First-principles data

GGA-PBEsol gives the (001) surface of RuAs (Pnma) (6.3 Å film) a surface energy of 1.67 J m-2.
GGA-PBEsol gives a monoclinic Hf2TiMoC4(010) slab (C2/m, #12) (6.3 Å thick film) a work function of 3.76 eV.
MACE-MPA-0+D3(BJ) (machine-learned potential) gives rhombohedral Li4PCl (R-3m, #166) a formation energy per atom of -1.03 eV/atom.
rSCAN predicts that Cu4Mn2SiGeS8 (Pm) (remark: doubtful: it includes the strain energy of another functional's geometry) has a formation energy per atom of -0.67 eV/atom.
r²SCAN predicts that a 2D form of Zr3Se2S4 has an E_vac − E_CBM of 5.19 eV.
mBJ predicts that Zn substituting for In in Cs2AgInCl6 double perovskite (Fm-3m) (1 in 4) (remark: doubtful) has a total spin moment m_s of the cell of 0.498 μ_B and a max. atomic spin moment m_s of 0.107 μ_B.
PW91 gives the (001) surface of MoGe2 (Pnma) (17.1 Å film) (remark: doubtful: it includes the strain energy of another functional's geometry) a surface energy of 2.20 J m-2.
LDA predicts that hexagonal boron nitride (BN) (P-6m2, #187) has a mean atomic volume of 8.6 Å³/atom. In experiments on BN (F-43m), the volume is 5.91 Å³/atom (diffraction).